DFT results

monoclinic Ti5VC4 (space group C2/m, No. 12) / r2SCAN / V/N: 11.7 Å³ per atom
hexagonal Cs3PtGa2Sb3 (space group P-62m, No. 189) / HSE06+D3 / V/N: 34.2 Å³ per atom
hexagonal Ni2Te (space group P63/mmc, No. 194) / r2SCAN / V/N: 15.5 Å³ per atom
Ti4Ag9C3 (space group R-3m) / r2SCAN / V/N: 15.0 Å³ per atom
hexagonal WB (space group P-6m2, No. 187) / r2SCAN / V/N: 11.4 Å³ per atom; vs measured: WB (I41/amd): volume 10.27 Å³/atom (diffraction)
trigonal Mn2HfO6 (space group P-31m, No. 162) / r²SCAN+U / V/N: 10.3 Å³ per atom
orthorhombic PdSn3O8 (space group Cmmm, No. 65) / HSE06 / V/N: 11.6 Å³ per atom
rhombohedral Li3Ti8Co3Ni6Sn8 (space group R3m, No. 160) / r²SCAN+rVV10 / V/N: 15.2 Å³ per atom
cubic KMoO3 (space group Pm-3m, No. 221) / r²SCAN+rVV10 / V/N: 11.9 Å³ per atom
BiRu3IrTe3Se4 (space group R3) / optB86b-vdW / V/N: 20.3 Å³ per atom
Ti2CdC MAX phase / PBEsol / V/N: 14.5 Å³ per atom
tetragonal HfGeO4 (space group I41/amd, No. 141) / r2SCAN / V/N: 11.6 Å³ per atom; vs measured: HfGeO4 (I41/a): volume 10.34 Å³/atom (diffraction)
tetragonal B4As3P (space group P-4m2, No. 115) / HSE06 / V/N: 13.1 Å³ per atom
rhombohedral Mg2SeS (space group R-3m, No. 166) / r²SCAN+rVV10 / V/N: 18.9 Å³ per atom
alpha-CsSb / r2SCAN / V/N: 48.3 Å³ per atom; vs measured: volume 46.16 Å³/atom (diffraction)
trigonal CuTcO4 (space group P3121, No. 152) / r²SCANh / V/N: 16.5 Å³ per atom
LiMnO4 (space group Cmcm) / r2SCAN / V/N: 11.9 Å³ per atom; vs measured: volume 12.27 Å³/atom (diffraction)
PdHfO4 (space group Cmmm) / r2SCAN / V/N: 11.6 Å³ per atom
orthorhombic Cu2TiTe3 (space group Pmmn, No. 59) / r²SCAN+rVV10 / V/N: 25.8 Å³ per atom; vs measured: Cu2TiTe3 (C2/m): volume 22.98 Å³/atom (diffraction)
Na2MgSi (space group P4/nmm) / HSE06+D3 / V/N: 19.2 Å³ per atom
orthorhombic LiSi3As3 (space group Cmc21, No. 36) / r²SCAN+rVV10 / V/N: 22.2 Å³ per atom
orthorhombic Mn3Sb2S6 (space group Cmc21, No. 36) / r²SCAN+rVV10 / V/N: 20.6 Å³ per atom
monoclinic Ta2FeNi4 (space group C2/m, No. 12) / r2SCAN / V/N: 12.5 Å³ per atom
tetragonal La2SnSe (space group P4/mmm, No. 123) / r²SCAN+rVV10 / V/N: 32.0 Å³ per atom